First-principles data

At the GGA-PBEsol level, AlSc2F9 (space group P-3m1) shows a static dielectric constant of 7.
According to PET-OMat-S (machine-learned potential), L10 PdNi (space group P4/mmm) has an elastic constant C44 of 102.7 GPa, a Poisson's ratio (Hill average) of 0.333, a longitudinal speed of sound in a polycrystal of 5.025 km/s, a transverse speed of sound in a polycrystal of 2.513 km/s and an elastic Debye temperature of 355.4 K.
According to PET-OMat-S (machine-learned potential), Au3Co (space group R-3m) has a volume of 16 Å³/atom.
According to GGA-PBEsol, Ag2SiS3 (space group P21/c) has a lattice constant a of 6.499 Å, a lattice constant b of 6.540 Å, a lattice constant c of 13.07 Å, a density of 4.584 g/cm³, a mean distance to the nearest neighbour of 2.251 Å and a β of the conventional cell of 117.5 °. When it is measured, the density is 4.3988 g/cm³ (monoclinic, calculated from X-ray cell).
At the GGA-PBEsol level, InCuSTe (space group I212121) shows a formation energy of -0.3 eV/atom.
At the rev-vdW-DF2 level, RuPb4P4 (space group P1) (remark: doubtful: it includes the strain energy of another functional's geometry) shows a formation energy of 0.1 eV/atom.
At the r²SCAN level, delafossite CuScO2 (space group R-3m) (-0.8% [1-100] uniaxial strain) shows a static dielectric constant of 12.
At the SevenNet-0+D3(BJ) (machine-learned potential) level, beta-GaS (space group P63/mmc) (+3% uniaxial strain along [11-20]) (remark: without LO-TO splitting) shows a highest zone-center phonon of 326 cm-1. Experiment gives unstrained GaS (β, P63/mmc) a highest zone-centre phonon of 359.9 cm⁻¹ (298 K, A1g mode, Raman).
According to MACE-MPA-0 (machine-learned potential), TaK3SeTe3 (space group R3m) (+1.6% [1-100] uniaxial strain) has a volume of 40 Å³/atom.
According to GGA-PBEsol, Sn2TiSr2BaO9 (space group P3m1) (remark: doubtful: the cell and its end members may not have kept one structure) has an energy of mixing from Ba3TiSn2O9 and Sr3TiSn2O9 in the P-3m1 structure of 1.611 meV/atom.
At the r²SCAN level, Al2K2Se3S (space group P1) shows a highest zone-centre vibration of the computed cell of 485.1 cm⁻¹ and an energy of mixing from KAlS2 and KAlSe2 in the C2 structure of 3.758 meV/atom.
According to OFR2, La2Ta3NbIr4 (space group C222) has a volume of 21 Å³/atom.
According to HSE06, Ir3Ni (space group Pm-3m) (remark: doubtful; without LO-TO splitting) has a highest zone-center phonon of 215 cm-1.
According to rVV10, Hf3S4Te2 (space group C2/m) ((100) in-plane biaxial strain of -1%) has a volume of 27 Å³/atom.
At the GGA-PBEsol level, Pt2TiCaGe (space group I-4m2) shows a formation energy of -0.8 eV/atom.
At the r²SCAN level, GaAuBaGe2 (space group I-4m2) shows a resistivity times mean free path, ρλ (along c) of 31.06 10⁻¹⁶ Ω m².
According to AM05, AlAu2BSe4 (space group I-4) (remark: doubtful) has a hole mass (harmonic mean over directions) of 0.711 m_e.
At the HSE12s level, AlGaIn2N4 (space group P-42m) (-3% biaxial strain parallel to (001), zero out-of-plane strain) shows a computed smallest direct gap of 2.312 eV.
According to GGA-PBEsol, Co4NiTa (space group F-43m) has a formation energy of -0.1 eV/atom.
At the PET-MAD-S 1.6+D3(BJ) (machine-learned potential) level, Sr3Ra3S2O4 (space group P-1) shows a shear modulus (Hill average) of 21.29 GPa, a Young's modulus (Hill average) of 54.01 GPa, a highest zone-centre vibration of the computed cell of 410.8 cm⁻¹, a Poisson's ratio (Hill average) of 0.268, a longitudinal speed of sound in a polycrystal of 3.410 km/s and a transverse speed of sound in a polycrystal of 1.919 km/s.
According to SevenNet-l3i5 (machine-learned potential), PbSrF6 (space group R-3) has a volume of 20 Å³/atom. As measured, PbSrF6 (P42/mmc) has a volume of 15.20 Å³/atom (diffraction).
According to r2SCAN0, TiYBr2Cl4 (space group P1) has a magnetic moment of 0.1 μB/atom.
According to PET-OMat-S (machine-learned potential), In3AlS4 (space group Pm-3m) has a lowest optical phonon at the zone centre (negative if imaginary) of -128.9 cm⁻¹.
At the LDA level, TiV3CN3 (space group Pm-3m) shows a volume of 9 Å³/atom.
At the GGA-PBEsol level, PtWNb6 (space group I4/mmm) shows an elastic constant C33 of 318.6 GPa, an elastic constant C44 of 74.34 GPa, a Poisson's ratio (Hill average) of 0.350, a longitudinal speed of sound in a polycrystal of 5.208 km/s, a transverse speed of sound in a polycrystal of 2.501 km/s and an elastic Debye temperature of 325.9 K.
At the HSE06 level, Cu3Sn2Pb (space group R32) shows a computed band gap of 0.0 eV.
At the GGA-PBEsol level, Cd2Hg2SeS2Te (space group Pm) shows a formation energy of -0.4 eV/atom.
At the vdW-DF2 level, CaGeF6 (space group Fm-3m) shows a formation energy of -3.2 eV/atom.
At the GGA-PBEsol level, Cu2AgSbTe4 (space group I-42m) ((110) in-plane biaxial strain of +0.75%) (remark: without LO-TO splitting) shows a highest zone-center phonon of 182 cm-1.
According to r2SCAN+SOC, IrSrCsH6 (space group F-43m) has a volume of 15 Å³/atom.
According to GGA-PBEsol, double perovskite WCa3O6 ((100) in-plane biaxial strain of -1.2%) has a lowest optical phonon at the zone centre (negative if imaginary) of 73.31 cm⁻¹.
According to GGA-PBEsol, Zn2RuY3 (space group P4/mmm) has a computed band gap of 0.0 eV.